DFT results

* zinc-blende GaAs (F-43m), -1% biaxial strain in the (001) plane: SevenNet-0 (machine-learned potential) (remark: without LO-TO splitting) highest phonon wavenumber at q = 0 (without LO–TO splitting) 220 cm⁻¹; vs observed: unstrained GaAs (F-43m): highest zone-centre phonon = 267.5 cm⁻¹ (zone-centre TO phonon)
* Zn3HgSe2Te2 (Pmm2, No. 25), (001)-plane biaxial strain: +0.5%: Stillinger-Weber (force field) total energy per atom referenced to zero strain 0.324 meV atom⁻¹, average in-plane stress (tensile positive) 0.389 GPa
* Ba2ZrTiO6 (Pmm2), +1% biaxial strain in the (001) plane: PET-MAD-S 1.6 (machine-learned potential) total energy per atom referenced to zero strain 2.747 meV atom⁻¹, average in-plane stress (tensile positive) 3.132 GPa
* LiCsO (Cmcm, No. 63): rSCAN conduction-band effective mass 0.46 m_e
* TaKO3 (Pm-3m, No. 221), -4.5% strain along the [111] axis, no transverse cell relaxation: rVV10 (remark: doubtful) hole effective mass mh* harmonically averaged over directions 1.484 m_e
* TaHf (Cmmm, No. 65), fixed TiTa cell: LDA+SOC density of states at the Fermi level 1.532 states/eV per atom, mean Fermi velocity ⟨vF⟩ 4.778 10⁵ m/s
* HfTiO4 (I-4m2), +3% uniaxial strain along [001]: DFT (PBEsol) average lateral strain -0.923 %
* antifluorite Li2Te (Fm-3m, No. 225), under 1 GPa pressure: PW91 hole effective mass mh* harmonically averaged over directions 0.459 m_e
* PtZrSe4 (P2/m, No. 10): r2SCAN+D3(BJ) distance from selenium to the closest atom in its first coordination shell 2.541 Å, d_max from Se to its first coordination shell 2.686 Å
* Ni6BSi2 (P-62m, No. 189), ε_[0001] = +1.6%, uniaxial: DFT (PBEsol) average lateral strain -0.620 %
* Zr10Al3Sb3 (P-62m), +1.2% biaxial strain in the (0001) plane: DFT (PBE) lattice parameter a 8.487 Å, unit cell dimension c 5.689 Å, density 6.356 g/cm^3, average nearest-neighbor distance 2.880 Å, distance from antimony to the closest atom in its first coordination shell 2.937 Å, d_max from Sb to its first coordination shell 3.382 Å
* SnGe2SiO8 (Pmmm, No. 47), ε_[010] = -2%, uniaxial: DFT (PBE) conduction-band effective mass 0.23 m_e
* Y2InN3 (P-3m1): DFT (LDA) atomic volume 13.4 A^3/atom
* Al3Cu (P4/mmm, No. 123): EAM (force field) atomic volume 15.6 A^3/atom
* SnHf2S3Se3, ultrathin sheet: DFT (PBEsol) conduction band minimum below the vacuum level 5.56 eV
* Ga2Sb2SeSTe4 (Imm2): DFT (PBEsol) computed band gap 0.00 eV
* Bi2ScLaO6 (R3, No. 146): DFT (PBE) lowest zone-center optical phonon frequency (negative if imaginary) 69.49 cm⁻¹, mean electronic dielectric constant ε∞ 5.816, mean long-wavelength refractive index 2.412, double refraction (ne − no) -0.065
* HfSrB4C4 (P4/m, No. 83): PET-OMAD-S (machine-learned potential) E_form -0.24 eV atom⁻¹
* V2Se5 (Pbam), at 3 GPa: PET-OMat-S (machine-learned potential) atomic volume 22.1 A^3/atom
* BiCo2Ti (Fm-3m, No. 225): PET-OMat-S (machine-learned potential) (remark: without LO-TO splitting) highest phonon wavenumber at q = 0 (without LO–TO splitting) 176 cm⁻¹
* Ba2HfZrP4 (P4mm), +2% biaxial strain in the (001) plane: DFT (PBEsol) total energy per atom referenced to zero strain 10.00 meV atom⁻¹, average in-plane stress (tensile positive) 2.874 GPa
* BiAl2Se4 (P4/nnc, No. 126): MS2 (remark: doubtful: it includes the strain energy of another functional's geometry) E_form -0.80 eV atom⁻¹
* ordered Mg0.25Zn0.75O (Pm, No. 6): DFT (PBEsol) ΔE vs. Cc order 0.036 meV atom⁻¹
* HfO2 (P42/nmc, No. 137), under 8 GPa pressure: DFT (PBEsol) atomic volume 10.4 A^3/atom; vs observed: HfO2 (P21/c) at ambient pressure: volume = 11.53 Å³/atom (diffraction)